Crystal, Symmetry, System, experiment, Theory, Remark, Average volume per atom [Å³/atom]
CrFeB2, "I4_1md, tetragonal", +1% axial strain in the [110] direction, -, SevenNet-l3i5 (machine-learned potential), -, 8
Al2NbSbO8, "Cm, monoclinic", -, -, DFT (PBEsol), -, 12
La2Ag2Ti3O10, I4/mmm, at 5 GPa, La2Ag2Ti3O10 (I4/mmm) at ambient pressure: volume = 12.43 Å³/atom (diffraction), DFT (LDA), -, 11
TiV2MoN4, P-3m1, P-3m1 order with 9% unlike pairs, -, DFT (PBEsol), -, 9
GaSb4As5, Cm, -, -, DFT (PBEsol), -, 29
TiGeO4, "P-42_1m, tetragonal", -, -, rigid-ion Morse (force field), -, 10
TaSiC2, P63mc, -, -, PET-OMat-S (machine-learned potential), -, 12
Ge2SiN4, Cc, -1.5% biaxial strain in the (010) plane, -, DFT (PBEsol), -, 11
ordered Ta0.5Nb0.5As0.5P0.5, "Imm2, orthorhombic", biaxially strained by -0.8% in the (100) plane, -, PET-MAD-S 1.6 (machine-learned potential), -, 17
GeBi2Te4, "R-3m, rhombohedral", biaxially strained by -3% in the (0001) plane, unstrained GeBi2Te4 (R-3m): volume = 29.61 Å³/atom (diffraction), r²SCAN+rVV10, -, 32
Hf2Rh, "I4/mcm, tetragonal", -, -, optB88-vdW, -, 20
NbP, "I4_1md, tetragonal", biaxially strained by +0.75% in the (100) plane, -, DFT (PBE), -, 16
rock-salt ZrN, "Fm-3m, cubic", -, volume = 11.99 Å³/atom (diffraction), DFT (r2SCAN), -, 12
ordered Sc0.5In0.5N, "Pmn2_1, orthorhombic", +1.6% axial strain in the [001] direction, -, DFT (LDA), -, 15
Cu8O2SeS, "F-43m, cubic", biaxially strained by -3% in the (001) plane, -, PET-OMat-S (machine-learned potential), -, 17
Mn2FeCo, "Immm, orthorhombic", -, -, DFT (PBEsol), -, 11
W3MoS4Se4, Cm, -1.6% biaxial strain in the (100) plane, -, GFN1-xTB (tight binding), -, 18
NiSi2, "I4/mcm, tetragonal", biaxially strained by +0.8% in the (001) plane, unstrained NiSi2 (Fm-3m): volume = 13.17 Å³/atom (diffraction), MACE-MPA-0 (machine-learned potential), -, 13
ordered In0.75Ga0.25Te0.5Se0.5, "P3m1, trigonal", +1% axial strain in the [1-100] direction, -, PBE+D3(BJ), -, 31
fct CoPt, -, -, volume = 13.34 Å³/atom (diffraction), AM05, -, 13
CoNiSi2, "Pmn2_1, orthorhombic", -, -, PW91, -, 12
Hf2TiVN4, "Cmmm, orthorhombic", -, -, MACE-MPA-0 (machine-learned potential), -, 11
HfSSe, P3m1, +1% biaxial strain in the (0001) plane, -, PBE+D3(BJ), -, 23
CaCl2-type CaBr2, Pnnm, -1.2% biaxial strain in the (100) plane, unstrained CaBr2 (Pnnm): volume = 32.74 Å³/atom (diffraction), MACE-MPA-0 (machine-learned potential), -, 34
WMoP3Bi, "Cm, monoclinic", -, -, DFT (PBEsol), -, 17
ordered SrZr0.5Ti0.5O3, "I4/m, tetragonal", biaxially strained by +3% in the (110) plane, -, PET-OMat-S (machine-learned potential), -, 14
CoIrNi2Si8, "R-3m, rhombohedral", -, -, PET-OMAD-S (machine-learned potential), -, 13
GaAl5P6, "Cm, monoclinic", biaxially strained by +3% in the (100) plane, -, PET-MAD-S 1.6 (machine-learned potential), -, 21
ordered Ru2Ge0.5Si0.5, "P-6m2, hexagonal", -, -, DFT (PBEsol), -, 13
RuV2WO10, "Pmn2_1, orthorhombic", biaxially strained by +1% in the (001) plane, -, DFT (r2SCAN), -, 16
ZnReS4, "P2/m, monoclinic", at a pressure of 12 GPa, -, SevenNet-l3i5 (machine-learned potential), doubtful: it relaxed to a cell whose proportions differ from the given one's by over 8%, 15
Sn, Ia-3, -, "Sn (I41/amd): volume = 27.06 Å³/atom (298 K, diffraction)", GFN1-xTB (tight binding), -, 30